Computed values

Formula & Symmetry & Method & Formation energy [eV/atom] & lab value \\
\hline
Rb3BaGd2Lu2O7N & Cm & r²SCAN+rVV10 & -2.8 & - \\
Zr$_4$Ta$_4$N$_{11}$ & #2 & DFT-r2SCAN & -1.4 & - \\
β-germanium diselenide & #14 & r²SCAN+D4 & -0.3 & formation enthalpy -102 kJ/mol (by combustion calorimetry in fluorine) \\
BeV$_2$O$_6$ & #5 & r²SCAN+U & -2.5 & - \\